PBEsol predicts that Ni₈Ge₃Si₅ [Cm, monoclinic] (-2.4% [010] uniaxial strain) has a d_max from Si to its first coordination shell of 2.725 angstrom and a mean lateral strain ε_lat of 1.067 %.
PBE predicts that MnFeAs [P6̄2m, hexagonal] (+1.5% isotropic strain within the (101̄0) plane) has a volume of 13 Å^3/atom. When unstrained MnFeAs (P-62m) is measured, the volume is 13.38 Å³/atom (diffraction).
PET-OMAD-S (machine-learned potential) predicts that Bi2ScAlO6 [P4/mmm] (at 16 GPa) has a volume of 11 Å^3/atom.
PBEsol gives Co₃NiGeSi₃ [R3, rhombohedral] (applied [112̄0]–[11̄00] shear of +2.25%) a calculated electronic band gap of 0.0 eV.
PBEsol gives TiSi₃C₄ [P3m1, trigonal] (+1.6% isotropic strain within the (0001) plane) an a-axis lattice constant of 3.172 angstrom, a unit-cell parameter c of 20.60 angstrom, a volumetric mass density of 3.333 g/cm3, a mean nearest-neighbour distance of 1.917 angstrom, a minimum distance from Ti to its nearest neighbors of 1.972 angstrom and a d_max from Ti to its first coordination shell of 2.068 angstrom.
r2SCAN+D3(BJ) predicts that rock-salt silver(I) chloride has an E_f of -0.6 eV/atom. Experimentally, AgCl (Fm-3m) has a formation enthalpy of -127 kJ/mol, or -0.658 eV/atom (cubic, 293 K).
PET-MAD-S 1.6 (machine-learned potential) predicts that HfMo₂N₃ [C2/m, monoclinic] (ordered C2/m structure with 33% unlike-atom pairs) has a volume of 11 Å^3/atom.
PBE predicts that lead zirconate titanate 50/50 (Pb₂ZrTiO₆) [Pmm2, orthorhombic] (under biaxial strain of +3.6% in the (001) plane, other dimensions fixed) has a mean nearest-neighbour distance of 2.054 angstrom, a minimum distance from Pb to its nearest neighbors of 2.469 angstrom and a d_max from Pb to its first coordination shell of 3.065 angstrom.
PBE gives silver aluminum oxide (AgAlO₂) [R3m, rhombohedral] (at 3 GPa) an electron effective mass of 0.32 mₑ.
PBEsol predicts that LiPbN [P4₂/mmc, tetragonal] has an electronic density of states near the Fermi level (within about 0.2 eV) of 0.242 states/eV per atom, an arithmetic mean of the Voigt and Reuss shear moduli of 10.94 GPa, a Hill-averaged Young's modulus of 31.08 GPa, an elastic modulus C11 of 106.6 GPa, an elastic modulus C12 of 31.26 GPa and an elastic modulus C13 of 50.60 GPa.
PBEsol predicts that wurtzite aluminium antimonide (+0.8% isotropic strain within the (0001) plane) has an a-axis lattice constant of 4.385 angstrom, a unit-cell parameter c of 7.130 angstrom, a volumetric mass density of 4.161 g/cm3, a mean nearest-neighbour distance of 2.681 angstrom, a minimum distance from Sb to its nearest neighbors of 2.681 angstrom and a d_max from Sb to its first coordination shell of 2.681 angstrom. Experimentally, unstrained AlSb (cubic, F-43m) has a density of 4.26 g/cm³ (298 K).
PBE gives CsRbGe₂Cl₆ [Pm, monoclinic] (remark: doubtful) a hole conductivity effective mass (directional harmonic mean) of 2.179 mₑ.